Calculated properties

Calculations on hcp Cd (P63/mmc) with LDA yield an a-axis lattice constant of 2.919 Å and a lattice constant c of 5.407 Å. When it is measured, a = 2.97, c = 5.61 Å (hexagonal).
Calculations on GdK3F6 (P2_1/c, no. 14) with PBE0 yield an a-axis lattice constant of 6.392 Å, a cell parameter along the b axis of 6.643 Å, a lattice constant c of 11.062 Å and a lattice parameter β of 124.09 degrees. In the lab, it shows a = 6.376, b = 6.592 Å (single crystal, single-crystal X-ray diffraction, on the paper's own axes).
With r2SCAN+rVV10, we obtain for L12 PdAu3 (Pm-3m) an a-axis lattice constant of 4.044 Å.
Calculations on Hg3Se2Br2 (C2/m) with r2SCAN0 yield an a-axis lattice constant of 17.909 Å, a cell parameter along the b axis of 9.542 Å, a lattice constant c of 9.851 Å and a lattice parameter β of 90.63 degrees. In experiments on it, a = 17.529, b = 9.408, c = 9.775 Å (on the paper's own axes).
With BEEF-vdW, we obtain for MgCs2Ge3Se8 (P2_12_12_1, no. 19) an a-axis lattice constant of 7.880 Å, a cell parameter along the b axis of 13.698 Å and a lattice constant c of 18.233 Å. When it is measured, a = 7.663, b = 12.724, c = 17.772 Å (293 K, diffraction, on the paper's own axes).
Calculations on perovskite KNiF3 (Pm-3m) with revTPSS yield an a-axis lattice constant of 4.018 Å. In the lab, it shows a = 4.018 Å (cubic perovskite).
With revPBE, we obtain for MnPS3 (manganese phosphorus trisulfide) (C2/m, no. 12) (remark: it relaxed far from the starting structure) an a-axis lattice constant of 6.130 Å, a cell parameter along the b axis of 10.617 Å, a lattice constant c of 9.602 Å and a lattice parameter β of 109.79 degrees. In the lab, it shows a = 6.05, b = 10.52, c = 6.8 Å (monoclinic layered, powder, 300 K, diffraction, on the paper's own axes).
With revPBE+D3, we obtain for filled skutterudite Os4LaSb12 an a-axis lattice constant of 9.267 Å. Experiment gives it a = 9.303 Å (X-ray diffraction).
Calculations on B1 strontium selenide with r2SCANh yield an a-axis lattice constant of 6.268 Å. In experiments on it, a = 6.23 Å (cF8).
With r2SCAN+rVV10, we obtain for YbCl2 (Pbca) an a-axis lattice constant of 6.585 Å, a cell parameter along the b axis of 12.816 Å and a lattice constant c of 6.867 Å. Experimentally, YbCl2 (Pbca) has a = 6.7, b = 13.18, c = 6.96 Å (diffraction, on the paper's own axes).
With B3LYP, we obtain for Heusler Rh2CuSn (Fm-3m) an a-axis lattice constant of 6.245 Å. In experiments on Rh2CuSn (Fm-3m), a = 6.146 Å (L21 Heusler, powder, 298 K).
With MS2, we obtain for α-GeSe (Pnma) an a-axis lattice constant of 10.747 Å, a cell parameter along the b axis of 3.815 Å and a lattice constant c of 4.422 Å. Measurements on it find a = 10.82, b = 3.85, c = 4.4 Å (diffraction, on the paper's own axes).
With PBE, we obtain for Mn2BaP2 (I4/mmm, no. 139) an a-axis lattice constant of 3.946 Å and a lattice constant c of 12.840 Å. Experimentally, it has a = 4.038, c = 13.065 Å (ThCr2Si2-type tetragonal, 300 K, powder XRD).
With r2SCAN, we obtain for B3 aluminum arsenide an a-axis lattice constant of 5.678 Å. Measurements on it find a = 5.639 Å (zinc blende).
With revTPSS, we obtain for pyrite-type ruthenium disulfide an a-axis lattice constant of 5.621 Å. Experimentally, it has a = 5.6 Å (pyrite, 298 K, X-ray diffraction).
Calculations on Cr2N (dichromium nitride) (P-31m, no. 162) with LAK yield an a-axis lattice constant of 4.952 Å and a lattice constant c of 4.604 Å. In the lab, it shows a = 4.796, c = 4.47 Å (hexagonal).